DFT results

Q: What does r²SCAN+DMFT at 600 K with a fixed double counting, paramagnetic give for La12Co6Al intermetallic in Im-3?
A: The DMFT gap in the paramagnetic phase is 0.0 eV, the m*/m_DFT from DMFT is 1.16, the Sommerfeld parameter γ per f.u. in dynamical mean-field theory (DMFT) is 36.3 mJ/(mol K²), the largest single-axis instantaneous local moment from dynamical mean-field theory is 1.40 μ_B and the largest screened local moment along one axis from paramagnetic DMFT is 0.14 μ_B.

Task: estimate the PBEsol+DMFT at 600 K with a fixed double counting, paramagnetic result for ZrTi3As2 (zirconium titanium arsenide) in I4mm.
Answer: DMFT gap in the paramagnetic phase 0.0 eV, m*/m_DFT from DMFT 1.25, Sommerfeld parameter γ per f.u. in dynamical mean-field theory (DMFT) 10.5 mJ/(mol K²), largest single-axis instantaneous local moment from dynamical mean-field theory 1.66 μ_B and largest screened local moment along one axis from paramagnetic DMFT 0.20 μ_B

Q: What does PBEsol+DMFT at 600 K with a fixed double counting, paramagnetic give for Y3Ni2Zn9 intermetallic in Immm?
A: The DMFT gap in the paramagnetic phase is 0.0 eV, the m*/m_DFT from DMFT is 1.10, the Sommerfeld parameter γ per f.u. in dynamical mean-field theory (DMFT) is 23.9 mJ/(mol K²), the largest single-axis instantaneous local moment from dynamical mean-field theory is 0.95 μ_B and the largest screened local moment along one axis from paramagnetic DMFT is 0.10 μ_B.

Q: What does r²SCAN+DMFT at 600 K with a fixed double counting, paramagnetic give for Y12MgCo5 intermetallic in Immm?
A: The DMFT gap in the paramagnetic phase is 0.0 eV, the m*/m_DFT from DMFT is 1.12, the Sommerfeld parameter γ per f.u. in dynamical mean-field theory (DMFT) is 42.9 mJ/(mol K²), the largest single-axis instantaneous local moment from dynamical mean-field theory is 1.44 μ_B and the largest screened local moment along one axis from paramagnetic DMFT is 0.21 μ_B.

Task: estimate the r²SCAN+DMFT at 600 K with a fixed double counting, paramagnetic result for MnFe3Si4 in R3 (double counting: fixed, bands: r2scan, kelvin: 600).
Answer: DMFT gap in the paramagnetic phase 0.0 eV

Task: estimate the r²SCAN+DMFT at 600 K with a fixed double counting, paramagnetic result for CaNi2GeAs in I4mm.
Answer: DMFT gap in the paramagnetic phase 0.0 eV, m*/m_DFT from DMFT 1.25, Sommerfeld parameter γ per f.u. in dynamical mean-field theory (DMFT) 8.3 mJ/(mol K²), largest single-axis instantaneous local moment from dynamical mean-field theory 0.97 μ_B and largest screened local moment along one axis from paramagnetic DMFT 0.08 μ_B

Task: estimate the r²SCAN+DMFT at 600 K with a fixed double counting, paramagnetic result for Fe2Al3Si3 in P21/c.
Answer: DMFT gap in the paramagnetic phase 0.0 eV, m*/m_DFT from DMFT 1.15, Sommerfeld parameter γ per f.u. in dynamical mean-field theory (DMFT) 5.4 mJ/(mol K²), largest single-axis instantaneous local moment from dynamical mean-field theory 1.56 μ_B and largest screened local moment along one axis from paramagnetic DMFT 0.08 μ_B

Q: What does PBEsol+DMFT at 600 K with a fixed double counting, paramagnetic give for Y12Co6Te (yttrium cobalt telluride) in Im-3?
A: The DMFT gap in the paramagnetic phase is 0.0 eV, the m*/m_DFT from DMFT is 1.17, the Sommerfeld parameter γ per f.u. in dynamical mean-field theory (DMFT) is 43.0 mJ/(mol K²), the largest single-axis instantaneous local moment from dynamical mean-field theory is 1.42 μ_B and the largest screened local moment along one axis from paramagnetic DMFT is 0.16 μ_B.

Q: What does PBEsol+DMFT at 600 K with a fixed double counting, paramagnetic give for ZrFe6Ga6 intermetallic in Immm?
A: The DMFT gap in the paramagnetic phase is 0.0 eV, the m*/m_DFT from DMFT is 3.87, the Sommerfeld parameter γ per f.u. in dynamical mean-field theory (DMFT) is 261.1 mJ/(mol K²), the largest single-axis instantaneous local moment from dynamical mean-field theory is 2.19 μ_B and the largest screened local moment along one axis from paramagnetic DMFT is 1.50 μ_B.

Task: estimate the r²SCAN+DMFT at 600 K with a fixed double counting, paramagnetic result for orthorhombic TiNiSi in Pnma.
Answer: DMFT gap in the paramagnetic phase 0.0 eV, largest single-axis instantaneous local moment from dynamical mean-field theory 1.60 μ_B and largest screened local moment along one axis from paramagnetic DMFT 0.08 μ_B

Task: estimate the PBEsol+DMFT at 600 K with a fixed double counting, paramagnetic result for Nb2Co in I4/mcm.
Answer: DMFT gap in the paramagnetic phase 0.0 eV, m*/m_DFT from DMFT 1.14, Sommerfeld parameter γ per f.u. in dynamical mean-field theory (DMFT) 7.0 mJ/(mol K²), largest single-axis instantaneous local moment from dynamical mean-field theory 1.74 μ_B and largest screened local moment along one axis from paramagnetic DMFT 0.09 μ_B

Task: estimate the r²SCAN+DMFT at 600 K, paramagnetic result for Ti5TaN6 (titanium tantalum nitride) in P63/mmc (double counting: following, bands: r2scan, kelvin: 600).
Answer: DMFT gap in the paramagnetic phase 0.0 eV, m*/m_DFT from DMFT 1.19, Sommerfeld parameter γ per f.u. in dynamical mean-field theory (DMFT) 12.5 mJ/(mol K²), DMFT persistent local moment 0.11 μ_B and DMFT local moment μ_loc (instantaneous) 1.425 μ_B

Task: estimate the PBEsol+DMFT at 600 K with a fixed double counting, paramagnetic result for V4C3 (vanadium carbide) in Cmmm.
Answer: DMFT gap in the paramagnetic phase 0.0 eV, m*/m_DFT from DMFT 1.22, Sommerfeld parameter γ per f.u. in dynamical mean-field theory (DMFT) 13.6 mJ/(mol K²), largest single-axis instantaneous local moment from dynamical mean-field theory 1.79 μ_B and largest screened local moment along one axis from paramagnetic DMFT 0.15 μ_B

Q: What does r²SCAN+DMFT at 600 K with a fixed double counting, paramagnetic give for Mo3B2 (molybdenum boride) in P4/mbm?
A: The DMFT gap in the paramagnetic phase is 0.0 eV, the m*/m_DFT from DMFT is 1.09, the Sommerfeld parameter γ per f.u. in dynamical mean-field theory (DMFT) is 5.8 mJ/(mol K²), the DMFT local moment μ_loc (instantaneous) is 1.712 μ_B and the DMFT persistent local moment is 0.07 μ_B.

Task: estimate the r²SCAN+DMFT at 600 K with a fixed double counting, paramagnetic result for LiMnGe in F-43m (double counting: fixed, bands: r2scan, kelvin: 600).
Answer: DMFT gap in the paramagnetic phase 0.0 eV, largest screened local moment along one axis from paramagnetic DMFT 3.50 μ_B and largest single-axis instantaneous local moment from dynamical mean-field theory 3.68 μ_B

Task: estimate the r²SCAN+DMFT at 600 K with a fixed double counting, paramagnetic result for Ti2TcFe intermetallic in Fm-3m.
Answer: DMFT gap in the paramagnetic phase 0.0 eV, m*/m_DFT from DMFT 1.22, Sommerfeld parameter γ per f.u. in dynamical mean-field theory (DMFT) 10.6 mJ/(mol K²), DMFT local moment μ_loc (instantaneous) 1.664 μ_B and DMFT persistent local moment 0.21 μ_B

Q: What does r²SCAN+DMFT at 600 K with J = 1.25 eV and a fixed double counting, paramagnetic give for Co21Sn2B6 in Fm-3m (j: 1.25, double counting: fixed, bands: r2scan, kelvin: 600)?
A: The DMFT gap in the paramagnetic phase is 0.0 eV, the largest screened local moment along one axis from paramagnetic DMFT is 0.94 μ_B and the largest single-axis instantaneous local moment from dynamical mean-field theory is 1.74 μ_B.

Task: estimate the r²SCAN+DMFT at 600 K with a fixed double counting, paramagnetic result for CaNiGa2 in Cmcm.
Answer: DMFT gap in the paramagnetic phase 0.0 eV, m*/m_DFT from DMFT 1.09, largest single-axis instantaneous local moment from dynamical mean-field theory 0.95 μ_B and largest screened local moment along one axis from paramagnetic DMFT 0.03 μ_B

Task: estimate the PBEsol+DMFT at 600 K with a fixed double counting, paramagnetic result for MAB phase Mn2AlB2 in Cmmm.
Answer: DMFT gap in the paramagnetic phase 0.0 eV, m*/m_DFT from DMFT 2.12, Sommerfeld parameter γ per f.u. in dynamical mean-field theory (DMFT) 34.1 mJ/(mol K²), largest single-axis instantaneous local moment from dynamical mean-field theory 2.04 μ_B and DMFT persistent local moment 0.80 μ_B
Experiment gives Mn2AlB2 (Cmmm) a band gap of 0 eV (metallic, no gap).

Q: What does PBEsol+DMFT at 600 K with a fixed double counting, paramagnetic give for ZnCr2Se4 (zinc chromium selenide) in Fd-3m (double counting: fixed, bands: pbesol, kelvin: 600)?
A: The DMFT gap in the paramagnetic phase is 0.8 eV, the DMFT persistent local moment is 3.24 μ_B and the largest single-axis instantaneous local moment from dynamical mean-field theory is 3.45 μ_B.
As measured, ZnCr2Se4 (spinel, Fd-3m) has an optical gap of 1.3 eV (298 K).

Task: estimate the r²SCAN+DMFT at 600 K with a fixed double counting, paramagnetic result for TiNiPt6 intermetallic in P4/mmm (double counting: fixed, bands: r2scan, kelvin: 600).
Answer: DMFT gap in the paramagnetic phase 0.0 eV, m*/m_DFT from DMFT 1.41, Sommerfeld parameter γ per f.u. in dynamical mean-field theory (DMFT) 26.1 mJ/(mol K²), largest screened local moment along one axis from paramagnetic DMFT 0.43 μ_B and largest single-axis instantaneous local moment from dynamical mean-field theory 1.53 μ_B

Task: estimate the PBEsol+DMFT at 600 K with a fixed double counting, paramagnetic result for CaRh intermetallic in Cmcm.
Answer: DMFT gap in the paramagnetic phase 0.0 eV, m*/m_DFT from DMFT 1.20, Sommerfeld parameter γ per f.u. in dynamical mean-field theory (DMFT) 4.2 mJ/(mol K²), largest single-axis instantaneous local moment from dynamical mean-field theory 1.14 μ_B and largest screened local moment along one axis from paramagnetic DMFT 0.20 μ_B

Task: estimate the r²SCAN+DMFT at 600 K with a fixed double counting, paramagnetic result for MgCoZn intermetallic in Imma.
Answer: DMFT gap in the paramagnetic phase 0.0 eV and largest screened local moment along one axis from paramagnetic DMFT 0.60 μ_B

Task: estimate the PBEsol+DMFT at 300 K with a fixed double counting, paramagnetic result for FeCoB2 (iron cobalt boride) in Pmc21 (double counting: fixed, bands: pbesol, kelvin: 300).
Answer: DMFT gap in the paramagnetic phase 0.0 eV, m*/m_DFT from DMFT 2.18, Sommerfeld parameter γ per f.u. in dynamical mean-field theory (DMFT) 24.2 mJ/(mol K²), largest screened local moment along one axis from paramagnetic DMFT 0.58 μ_B and largest single-axis instantaneous local moment from dynamical mean-field theory 1.83 μ_B

Q: What does r²SCAN+DMFT at 600 K with a fixed double counting, paramagnetic give for Ni2MnGa intermetallic in I4/mmm?
A: The DMFT gap in the paramagnetic phase is 0.0 eV, the largest single-axis instantaneous local moment from dynamical mean-field theory is 3.61 μ_B and the largest screened local moment along one axis from paramagnetic DMFT is 3.42 μ_B.
In experiments on Ni2MnGa (phase not stated), the band gap is 0 eV (metallic, no gap).

Task: estimate the PBEsol+DMFT at 600 K with a fixed double counting, paramagnetic result for CrGa4 in Im-3m.
Answer: DMFT gap in the paramagnetic phase 0.0 eV, m*/m_DFT from DMFT 1.24, Sommerfeld parameter γ per f.u. in dynamical mean-field theory (DMFT) 1.4 mJ/(mol K²), largest single-axis instantaneous local moment from dynamical mean-field theory 1.94 μ_B and largest screened local moment along one axis from paramagnetic DMFT 0.10 μ_B

Q: What does r²SCAN+DMFT at 600 K with a fixed double counting, paramagnetic give for Fe3Ir5 intermetallic in Cmmm?
A: The DMFT gap in the paramagnetic phase is 0.0 eV, the largest single-axis instantaneous local moment from dynamical mean-field theory is 2.32 μ_B and the largest screened local moment along one axis from paramagnetic DMFT is 1.66 μ_B.

Q: What does PBEsol+DMFT at 600 K with a fixed double counting, paramagnetic give for Ti5Fe4Sb4 (titanium iron antimonide) in R3m?
A: The DMFT gap in the paramagnetic phase is 0.0 eV, the m*/m_DFT from DMFT is 1.47, the Sommerfeld parameter γ per f.u. in dynamical mean-field theory (DMFT) is 42.3 mJ/(mol K²), the largest single-axis instantaneous local moment from dynamical mean-field theory is 1.80 μ_B and the largest screened local moment along one axis from paramagnetic DMFT is 0.62 μ_B.

Task: estimate the r²SCAN+DMFT at 300 K with a fixed double counting, paramagnetic result for Mn2VGa intermetallic in Fm-3m (double counting: fixed, bands: r2scan, kelvin: 300).
Answer: DMFT gap in the paramagnetic phase 0.0 eV, largest screened local moment along one axis from paramagnetic DMFT 0.98 μ_B and largest single-axis instantaneous local moment from dynamical mean-field theory 2.36 μ_B

Q: What does r²SCAN+DMFT at 600 K with a fixed double counting, paramagnetic give for CrFeAs in P-62m?
A: The DMFT gap in the paramagnetic phase is 0.0 eV, the largest single-axis instantaneous local moment from dynamical mean-field theory is 3.87 μ_B and the largest screened local moment along one axis from paramagnetic DMFT is 3.66 μ_B.
As measured, CrFeAs (P-62m) has a band gap of 0 eV (metallic, no gap).

Task: estimate the r²SCAN+DMFT at 600 K with a fixed double counting, paramagnetic result for Fe5AlSi4 (iron aluminum silicide) in P212121 (double counting: fixed, bands: r2scan, kelvin: 600).
Answer: DMFT gap in the paramagnetic phase 0.0 eV, m*/m_DFT from DMFT 1.41, Sommerfeld parameter γ per f.u. in dynamical mean-field theory (DMFT) 27.3 mJ/(mol K²), largest screened local moment along one axis from paramagnetic DMFT 0.28 μ_B and largest single-axis instantaneous local moment from dynamical mean-field theory 1.62 μ_B

Task: estimate the PBEsol+DMFT at 600 K with a fixed double counting, paramagnetic result for Fe3Co3Si2 (iron cobalt silicide) in R3m.
Answer: DMFT gap in the paramagnetic phase 0.0 eV, largest single-axis instantaneous local moment from dynamical mean-field theory 2.72 μ_B and largest screened local moment along one axis from paramagnetic DMFT 2.50 μ_B